Q: What does PBE give for AlMn2B2 MAB phase (uniaxially strained by -2.4% along [100])?
A: The length of lattice vector a is 2.822 Å, the cell parameter along the b axis is 11.22 Å, the c-axis lattice parameter is 2.845 Å, the mass density is 5.842 g cm⁻³, the mean NN distance is 1.997 Å and the shortest B nearest-neighbour distance is 1.733 Å.
Experimentally, AlMn2B2 (Cmmm) has a = 2.921, b = 11.071, c = 2.897 Å (single crystal, 296 K, single-crystal X-ray diffraction, on the paper's own axes).

Task: estimate the PBEsol result for HfSn3O6 (hafnium tin oxide) (P4/mmm, No. 123) (pressurized to 4 GPa).
Answer: length of lattice vector a 4.065 Å, c-axis lattice parameter 8.054 Å, mass density 7.866 g cm⁻³, mean NN distance 2.181 Å, shortest Hf nearest-neighbour distance 2.033 Å and distance from hafnium to the furthest atom in its first coordination sphere 2.038 Å

Q: What does PBE+D3(BJ) give for AgAuBr2 (silver gold bromide) (P3m1, No. 156) (pressurized to 1.5 GPa)?
A: The length of lattice vector a is 4.131 Å, the c-axis lattice parameter is 13.50 Å, the mass density is 7.735 g cm⁻³, the mean NN distance is 2.730 Å, the shortest Au nearest-neighbour distance is 2.772 Å and the distance from gold to the furthest atom in its first coordination sphere is 2.871 Å.

Task: estimate the r²SCAN result for MoPt2-type Pt2V (+2.4% (100) biaxial strain).
Answer: length of lattice vector a 2.690 Å, cell parameter along the b axis 3.885 Å, c-axis lattice parameter 8.583 Å, mass density 16.33 g cm⁻³, mean NN distance 2.690 Å and shortest V nearest-neighbour distance 2.690 Å
When Pt2V (Immm) is measured, a = 2.724 Å (X-ray powder diffraction, on the paper's own axes).